Calculated properties

* triclinic CuWO4 (space group P-1), (100)-oriented surface, 13.9 Å slab: r2SCAN meta-GGA (remark: not the ground state) ionization energy 5.87 eV
* K2CdGeSe4 (space group I-4), (100)-oriented surface, 11.3 Å slab: r2SCAN meta-GGA ionization energy 5.63 eV
* VOF2 (space group Imm2), sheet, 1 layer: LDA+U ionization energy 7.86 eV
* Tl2Se5, (010) film, about 12 Å thick, with S for the outermost Se: HISS+SOC ionization energy 5.34 eV
* ordered Rb0.2Na0.8I (space group C2/m), (110)-oriented surface, 8.8 Å slab: r2SCAN+rVV10 ionization energy 6.05 eV
* ordered In0.6Ga0.4P (space group Imm2), (010)-oriented surface, 10.1 Å slab: TASK ionization energy 5.21 eV
* Sr5Se4Te (space group I4/m), (100) surface, 14.9 Å film: GAM ionization energy 4.30 eV
* KCl2 (space group C2/m), (010)-oriented surface, 4.3 Å slab: TPSS ionization energy 6.37 eV
* ordered Ga0.4Al0.6As0.6Sb0.4 (space group Imm2), (100)-oriented surface, 6.2 Å slab: HSE06 hybrid DFT ionization energy 5.17 eV
* MgTe2 (space group Pnnm), (010)-oriented surface, 7.0 Å slab: HSE06 hybrid DFT ionization energy 5.29 eV
* Cs2SrPb2Se4 (space group C2/m), (010)-oriented surface, 8.6 Å slab: r2SCAN meta-GGA ionization energy 4.37 eV
* BaRhTeO6 (space group P312), (11-20)-oriented surface, 5.2 Å slab: r2SCAN meta-GGA ionization energy 5.73 eV
* Ga6Te5Se, Hg dopant on a Ga site (Hg_Ga) (site 2 of 6) in a sheet, 1/18 substitution: HISS (remark: doubtful) ionization energy 5.71 eV
* β-YF3-type YbF3, (010)-oriented surface, 6.8 Å slab: DFT (PBEsol) (remark: 4f levels left out) ionization energy 9.18 eV
* delafossite ScCuO2 (space group R-3m), (11-20)-oriented surface, 6.4 Å slab: r2SCAN meta-GGA ionization energy 4.31 eV
* Cu2CrS4, Au dopant on a Cu site (Au_Cu) in a sheet, 1/8 substitution: HISS ionization energy 6.15 eV
* Na2ZnPH (space group P21/m), (100) surface, 6.0 Å film: HSE06 hybrid DFT ionization energy 2.51 eV
* LaPtAs, slab cut parallel to the (110) plane, thickness: approx. 7 Å, indexing: ordered cell: DFT (PBEsol) ionization energy 3.61 eV
* Mg2Pb3S3Se2 (space group R3m), (11-20)-oriented surface, 4.0 Å slab: TASK ionization energy 5.45 eV
* Sr2CN2F2 (space group P-3m1), (11-20) surface, 10.0 Å film: HSE06 hybrid DFT ionization energy 4.63 eV
* K3F2Br (space group Immm), (100)-oriented surface, 8.5 Å slab: DFT (PBEsol) ionization energy 5.13 eV
* Cs2HgF4 (space group I4/mmm), (001)-oriented surface, 21.4 Å slab: DFT-LDA ionization energy 5.21 eV
* GeSe (space group Imm2), (010)-oriented surface, 15.8 Å slab: HSE06 hybrid DFT ionization energy 5.38 eV; vs experimental value: GeSe (orthorhombic (GeS-type, Pnma)): ionisation energy = 5.47 eV (photoemission)
* Ca2CrN3 (space group P-1), (100) surface, 9.4 Å film: optB86b-vdW ionization energy 2.81 eV
* YBiV2O8 (space group I-4m2), (100)-oriented surface, 7.2 Å slab: HSE06 hybrid DFT ionization energy 8.10 eV
* Hf3ZrTiSe10, sheet: HSE06 hybrid DFT ionization energy 6.02 eV
* Ca2LaSbO6 (space group P21/c), (001)-oriented surface, 4.1 Å slab: DFT (PBEsol) ionization energy 3.87 eV
* LaSeO3F (space group P-1), (010)-oriented surface, 13.4 Å slab: r2SCAN meta-GGA ionization energy 5.59 eV
* ordered Sc0.25In0.5Al0.25N (space group I-4), (100)-oriented surface, 9.6 Å slab: r2SCAN meta-GGA ionization energy 5.39 eV
* AgAlSe2 (space group P3m1), (11-20)-oriented surface, 3.7 Å slab: r2SCAN meta-GGA ionization energy 6.05 eV
* InSiTe3, Ga dopant on an In site (Ga_In) in a sheet, 1/6 substitution: DFT (PBEsol) ionization energy 5.21 eV
* CuCd2GaS4 (space group Cm), (010) surface, 9.7 Å film: DFT (PBEsol) ionization energy 5.06 eV